- Cu3Au-type Pt₃Zn: BLYP average volume per atom 16.0 Å³/atom; vs experiment: volume 14.75 Å³/atom (diffraction)
- PtCu₅ (Cmmm): MEAM (force field) average volume per atom 12.4 Å³/atom
- Zr2Ru2AsP (P-6): LDA average volume per atom 15.3 Å³/atom
- PtCuIn (F4̄3m): MACE-MPA-0 (machine-learned potential) average volume per atom 18.2 Å³/atom
- Li₈PbO₆ (R3̄): PET-OMat-S (machine-learned potential) average volume per atom 9.5 Å³/atom; vs experiment: volume 9.24 Å³/atom (diffraction)
- VNbSiN (R3m), at 1.5 GPa: r2SCAN average volume per atom 12.4 Å³/atom
- Cu₅Co₃ (P6̄m2), at 12 GPa: MEAM (force field) average volume per atom 12.0 Å³/atom
- Sn₂SSe₂Te (P3m1), -1% biaxial strain in the (0001) plane: PBE+D3(BJ) average volume per atom 25.5 Å³/atom
- InSbOF₅ (C2/m): SevenNet-0 (machine-learned potential) average volume per atom 15.8 Å³/atom
- Cd₃Hg₂S₂Te₃ (Cm), +1.5% biaxial strain in the (001) plane: PET-OMat-S (machine-learned potential) average volume per atom 32.5 Å³/atom
- VNbCN (Pmm2): PBEsol average volume per atom 11.3 Å³/atom
- TiGeSi (C2/c): PBE average volume per atom 15.1 Å³/atom
- InBN₂ (P3m1): MACE-MPA-0 (machine-learned potential) average volume per atom 10.6 Å³/atom
- ordered HgS₀.₅Te₀.₅ (P4/nmm), at 3 GPa: PBEsol average volume per atom 23.2 Å³/atom
- PbCdSSe (P6₃mc): rev-vdW-DF2 average volume per atom 28.6 Å³/atom
- Hf5TiN6 (P2/m): PET-OMat-S (machine-learned potential) average volume per atom 11.4 Å³/atom
- ordered Ge₀.₂₅Si₀.₇₅O₂ (C2/m), -0.75% biaxial strain in the (100) plane: PBEsol average volume per atom 8.2 Å³/atom
- SnGe₂Se₃ (C2/m), +0.75% biaxial strain in the (010) plane: LDA average volume per atom 22.8 Å³/atom
- FePb2TaO6 (Pmma): MACE-MPA-0 (machine-learned potential) (remark: not the ground state) average volume per atom 13.3 Å³/atom
- wurtzite BN: PET-MAD-S 1.6 (machine-learned potential) average volume per atom 5.9 Å³/atom; vs experiment: BN (F-43m): volume 5.91 Å³/atom (diffraction)
- InGaAl2N4 (P-42m), at 7.5 GPa: optB86b-vdW average volume per atom 11.5 Å³/atom
- TaNbS₅ (Imma), at 1 GPa: PET-OMat-S (machine-learned potential) average volume per atom 24.7 Å³/atom
- ordered Sn₀.₇₅Ge₀.₂₅Se₂ (P2/m): rev-vdW-DF2 average volume per atom 25.4 Å³/atom
- SrCuSb (P63/mmc), +2% uniaxial strain along [0001]: r2SCAN average volume per atom 26.5 Å³/atom
- Ta6AsP5 (P-62m), +3% uniaxial strain along [0001]: PET-OMat-S (machine-learned potential) average volume per atom 16.2 Å³/atom
- Li2AuGe (F-43m), at 4.5 GPa: PBE average volume per atom 14.4 Å³/atom; vs experiment: Li2AuGe (F-43m) at ambient pressure: volume 14.68 Å³/atom (diffraction)
- SrSnO3 (Imma), -0.75% biaxial strain in the (001) plane: PBE+D3(BJ) average volume per atom 13.7 Å³/atom; vs experiment: unstrained SrSnO3 (Pnma): volume 13.13 Å³/atom (diffraction)
- Ni₃Ga₂Sn₂ (Cm): PBE average volume per atom 16.5 Å³/atom
- Zr₂Nb₃N₅ (R3̄m), at 3 GPa: r2SCAN average volume per atom 11.1 Å³/atom
- HfNbN2 (P-6m2): PBE average volume per atom 11.2 Å³/atom
- SnGe7 (P3m1): GFN1-xTB (tight binding) average volume per atom 25.2 Å³/atom
- Cu₂InGaO₄ (P3̄m1), +2.4% biaxial strain in the (0001) plane: PBEsol average volume per atom 12.7 Å³/atom